Calculated properties

MoSeTe (space group R3m) / rev-vdW-DF2 / electron effective mass: 0.62 m_0
NaMgNdHg (space group F-43m), +2% uniaxial strain along [001] / r2SCAN meta-GGA (remark: not the ground state) / magnetization M: 1.1 μB/atom
hexagonal BaTiS3 (space group P63/mmc) / AM05 / theoretical bandgap energy: 0.0 eV; vs measured: band gap 0.35 eV (lowest absorption edge in polarised infrared transmission)
ScNbSe4 (space group P-6m2) / DFT-LDA / enthalpy of formation: -1.0 eV/atom